Calculated properties

Task: estimate the GGA-PBEsol result for Cu3AsSe4 [I-42m] (ε = +1.6% along [001], all other strain components zero).
Answer: DOS within ~0.2 eV of EF 0.356 states/eV per atom, strain energy Es 1.536 meV atom⁻¹ and stress along the uniaxial loading direction (positive for tension) 1.426 GPa

Task: estimate the r2SCAN+D4 result for Ag2KPO4 [I-42m].
Answer: formation enthalpy -1.65 eV per atom

Q: What does GGA-PBEsol give for AlVTi2C2 [P3m1] (same cell size and shape as Ti2NbAlC2)?
A: The DOS within ~0.4 eV of EF is 0.388 states/eV per atom.

Q: What does GGA-PBEsol give for In6P3BiSb2 [P3m1]?
A: The bulk modulus B is 49 GPa.

Task: estimate the PBEsol+U result for ZnCa4O5 [I4].
Answer: computed minimum direct band gap 3.278 eV

Task: estimate the r²SCAN result for Ti6InGa [P-6m2].
Answer: lowest zone-center optical phonon frequency (negative if imaginary) 114.5 cm-1

Q: What does HSE give for InCoIrLu [F-43m]?
A: The DOS within ~0.2 eV of EF is 0.158 states/eV per atom, the mean magnitude of the group velocity on the Fermi surface is 3.890 10⁵ m/s, the VRH shear modulus G is 88.74 GPa, the Young's modulus E in the Hill approximation is 223.4 GPa, the elastic constant C11 is 247.8 GPa and the elastic constant C12 is 107.8 GPa.

Q: What does HSE give for PdRhSc2 [Fm-3m] (remark: without LO-TO splitting)?
A: The highest phonon wavenumber at q = 0 (without LO–TO splitting) is 262 cm-1.

Task: estimate the PET-OMat-S (machine-learned potential) result for LaRu2Ge2N [Fmmm].
Answer: mean atomic volume 17.7 Å³ per atom

Q: What does GGA-PBEsol give for GaVO4 [I41/a]?
A: The mean atomic volume is 12.3 Å³ per atom.

Task: estimate the HSE result for ScAsTe [P4/nmm].
Answer: computed band gap 0.00 eV

Task: estimate the BEEF-vdW result for AlInP2 [P-4m2] ((110) plane strained biaxially by +1%).
Answer: strain energy Es 1.502 meV atom⁻¹ and mean in-plane stress σ∥ (positive = tensile) 1.013 GPa

Task: estimate the HSE result for Ir4GeSi [P4/mmm] (same cell size and shape as Ni4GeSi).
Answer: lowest zone-center optical phonon frequency (negative if imaginary) 115.9 cm-1

Q: What does PET-OMat-S (machine-learned potential) give for NaAgSe [F-43m]?
A: The polycrystalline longitudinal elastic wave velocity vl is 3.393 km/s, the polycrystalline transverse sound velocity is 1.747 km/s and the elastic-constant Debye temperature TD is 203.0 K.

Task: estimate the PET-MAD-S 1.6 (machine-learned potential) result for LiRhSSe [R3m].
Answer: mean atomic volume 17.7 Å³ per atom

Task: estimate the r²SCAN result for VZrTa10 [C2/m].
Answer: DOS within ~0.4 eV of EF 1.388 states/eV per atom, VRH shear modulus G 54.80 GPa, Young's modulus E in the Hill approximation 149.6 GPa, maximum zone-centre phonon frequency ω_max of the modelled cell 193.4 cm-1, ΔE_mix vs. Cmmm Ta5V and Cmmm Ta5Zr 20.65 meV atom⁻¹ and VRH Poisson's ratio 0.365

Q: What does SevenNet-l3i5 (machine-learned potential) give for Pt2MnSc [I4/mmm]?
A: The elastic constant C11 is 169.1 GPa, the elastic constant C12 is 83.77 GPa, the elastic constant C13 is 130.1 GPa, the elastic constant C33 is 217.3 GPa and the elastic constant C44 is 60.35 GPa.

Task: estimate the DFT-LDA result for InAgZr2 [P4/mmm].
Answer: formation enthalpy -0.28 eV per atom

Task: estimate the r²SCAN result for Zn5S3Se2 [I-4m2].
Answer: formation enthalpy -0.93 eV per atom

Q: What does GW (G₀W₀@r2SCAN) give for Si7Ge9 [P3m1] (uniaxially strained by +1.6% along [0001])?
A: The computed minimum direct band gap is 1.157 eV.

Q: What does vdW-DF-cx give for ZnAlBO4 [I-4] (+0.8% biaxial strain in the (001) plane)?
A: The mean atomic volume is 10.3 Å³ per atom.

Task: estimate the CAM-B3LYP result for NiPtZr2Ge2 [R3m].
Answer: elastic constant C33 288.5 GPa, elastic constant C44 79.70 GPa, VRH Poisson's ratio 0.278, polycrystalline longitudinal elastic wave velocity vl 5.523 km/s, polycrystalline transverse sound velocity 3.063 km/s and elastic-constant Debye temperature TD 386.3 K

Task: estimate the GGA-PBEsol result for AlGa2P3 [I-4m2] ((001) plane strained biaxially by -0.75%).
Answer: strain energy Es 1.056 meV atom⁻¹ and mean in-plane stress σ∥ (positive = tensile) -1.046 GPa

Q: What does PET-OMat-S (machine-learned potential) give for Al4Lu3Y [Im-3m]?
A: The formation enthalpy is -0.38 eV per atom.

Q: What does HISS give for Ga2AgLiS4 [I-42m] (under biaxial strain of +2.4% in the (001) plane, other dimensions fixed) (remark: without LO-TO splitting)?
A: The highest phonon wavenumber at q = 0 (without LO–TO splitting) is 353 cm-1.

Q: What does r²SCAN give for CsLiTeCl6 [P312] (at 8 GPa)?
A: The lowest zone-center optical phonon frequency (negative if imaginary) is -62.40 cm-1, the average high-frequency dielectric constant is 3.805, the static refractive index n(0) averaged over directions is 1.951 and the signed birefringence (nε − nω) is -0.023.

Q: What does HSE give for Ga4AuAg5Ca2 [Immm]?
A: The formation enthalpy is -0.29 eV per atom.

Task: estimate the r2SCAN+D3(BJ)-ATM result for strontium hafnate (SrHfO3) [C2/m].
Answer: mean atomic volume 15.0 Å³ per atom

Q: What does GGA-PBEsol give for Ru4NbTa3 [Imm2]?
A: The polycrystalline longitudinal elastic wave velocity vl is 5.023 km/s, the polycrystalline transverse sound velocity is 2.125 km/s and the elastic-constant Debye temperature TD is 287.0 K.

Task: estimate the rSCAN result for NiAs-type AlAs [P63/mmc].
Answer: mean atomic volume 18.0 Å³ per atom
Experiment gives AlAs (F-43m) a volume of 22.67 Å³/atom (diffraction).

Task: estimate the PBEsol+DMFT result for AlB2-type titanium diboride [P6/mmm].
Answer: largest local d moment surviving at long times in the paramagnet 0.000 μ_B, max. instantaneous d moment 1.552 μ_B and effective mass enhancement 1.087

Task: estimate the GGA-PBEsol result for La2NCl [R-3m] (on the lattice of La2CCl) (remark: doubtful: two programs disagree under PBEsol).
Answer: intraband plasma frequency ωp (E ∥ c) 0.746 eV and ρλ product along [001] 254.9 10⁻¹⁶ Ω m²